Hf2Ti4In3 (space group C2/m, no. 12) was studied in hybrid DFT (HSE06) (remark: doubtful: it includes the strain energy of another functional's geometry), where its formation energy equals -0.16 eV/atom.
Within HSE12, Sr3IrO6 (space group P21/c) (remark: not the ground state) is found to have a calculated largest spacing between adjacent energy levels near the Fermi level of 2.227 eV, a calculated energy separation between the highest filled and lowest empty states of 2.227 eV and a maximum atom-resolved spin moment of 1.532 Bohr magnetons.
When bulk AgAlSe2 (I-42d) is measured, the band gap is 2.5 eV. Within DFT (r2SCAN), the (11-20) surface of AgAlSe2 (space group R-3m) (5.6 Å film) is found to have a calculated band-gap energy of 1.52 eV.
Y3Au2Ga (space group P4/mmm, no. 123) was studied in DFT (r2SCAN), where its formation energy equals -0.85 eV/atom.
Within DFT (r2SCAN), a neutral gold vacancy (V(Au)) in Au2AgSn (space group P4/mmm, no. 123) (32-atom cell) is found to have an average nearest-neighbor outward relaxation at the defect site of -0.056 angstrom and a maximum change in position of a host atom of 0.102 angstrom.
Tl2ReBr6 (space group C2/m, no. 12) was studied in r2SCAN+rVV10+SOC (remark: not the ground state), where its magnetization M equals 0.33 μ_B/atom.
Within DFT-PBEsol, a neutral Pd vacancy (next to 8 Pd and 4 Pt) in RhPtPd6 (space group P4/mmm) (32-atom cell, from the pure elements) is found to have a formation energy of 1.48 eV.
Ga2V2O7 (010) (space group C2/m, no. 12) (12.8 Å film) was studied in DFT (LDA), where its WF equals 4.89 eV.
Within DFT (LDA), Zn2Al3 (space group P-3m1, no. 164) is found to have a density of states within about 0.4 eV of the Fermi energy of 0.361 states/eV per atom.
The (010) surface of SnSiGe2 (space group Pmc21) (21.3 Å film, hydrogen-capped) was studied in LAK, where its E_vac − E_VBM equals 4.28 eV.
When undoped GdAlO3 (Pnma) is measured, the optical gap is 7.08 eV (host exciton energy). Within DD-PBE0, substitutional arsenic on the aluminum site (As(Al)) in GdAlO3 perovskite (1 in 8) (remark: doubtful) is found to have a calculated largest spacing between adjacent energy levels near the Fermi level of 5.136 eV.
Sr3CaPd2Ni2As8 (space group Cm, no. 8) was studied in DFT (r2SCAN), where its average volume per atom equals 20.8 Å^3/atom.